According to DFT-LDA, rutile niobium(IV) oxide has an atomic volume of 11.4 Å³ per atom. When NbO2 (I41/a) is measured, the volume is 11.59 Å³/atom (diffraction).
At the GW (G₀W₀@PBEsol) level, gallium monophosphide shows a theoretical smallest direct gap of 2.726 eV. Experiment gives it a smallest direct gap of 2.78 eV (298 K, at zone centre).
At the DFT-LDA level, CoPdGe2 (P21) shows a N(E) within ~0.2 eV of E_F of 0.519 states/eV per atom.
At the revPBE level, RuNiGa2 (P4/mmm) shows a N(E_F) of 0.357 states/eV per atom and a Fermi velocity averaged over the Fermi surface of 5.354 10⁵ m/s.
At the DFT-LDA level, CoRhAl2 (P4/mmm) shows a formation enthalpy of -0.88 eV/atom.
At the optB88-vdW level, a freestanding sheet of TiSSe shows a N(E) within ~0.2 eV of E_F of 0.215 states/eV per atom.
At the vdW-DF-C09 level, full-Heusler TaCo2Sn (remark: doubtful: the smearing may have much effect on the result) shows a net spin moment of 0.32 μB/atom.
At the DFT (PBE) level, In2AlGaSe6 (R3) (remark: doubtful) shows a N(E) within ~0.2 eV of E_F of 0.018 states/eV per atom.